Computed values

CdZn3S3Se [R3m], -1.5% uniaxial strain parallel to [0001]
functional: LDA
calculated electronic band gap: 1.26 eV

1T-HfS2 [P-3m1], +2.25% shear strain between [1-100] and [0001]
functional: rSCAN
calculated electronic band gap: 1.13 eV
experiment: unstrained HfS2 (P-3m1): band gap 2.0 eV (indirect)

Ag2TaNbO6 [R3]
functional: LAK
calculated electronic band gap: 2.47 eV

Cu2Sb [P4/nmm]
functional: r2SCAN
calculated electronic band gap: 0.00 eV
experiment: band gap 0 eV (a metal, no gap)

Pt3PdGeSi3 [Pm], biaxially strained by -1.5% in the (100) plane
functional: PBEsol
calculated electronic band gap: 0.00 eV

Ni3Sn [Fm-3m]
functional: r2SCAN+rVV10
calculated electronic band gap: 0.00 eV
experiment: Ni3Sn (P63/mmc): band gap 0 eV (a metal, no gap)

Mo2Si5C7 [R3m], at 8 GPa
functional: PBE
calculated electronic band gap: 0.00 eV

YLuSi2O7 [C2], at 4.5 GPa
functional: PBEsol
calculated electronic band gap: 4.78 eV

rock-salt RbCl [Fm-3m], +3% biaxial strain in (001), no Poisson relaxation
functional: HSE06
calculated electronic band gap: 6.05 eV
experiment: unstrained RbCl (NaCl type, Fm-3m): band gap 8.2 eV

Ba2ZrTiO6 [P4/mmm], [110] axis strained by +3%, remaining dimensions unchanged
functional: PBE
calculated electronic band gap: 2.12 eV
experiment: unstrained Ba2ZrTiO6 (alloy, Pm-3m): band gap 3.3 eV (diffuse reflectance)

ordered Ga0.5Al0.5Sb [R3m]
functional: GW (G0W0@PBE)
calculated electronic band gap: 0.64 eV

RbKAs2F12 [P-1]
functional: HSE06@PBE
calculated electronic band gap: 7.79 eV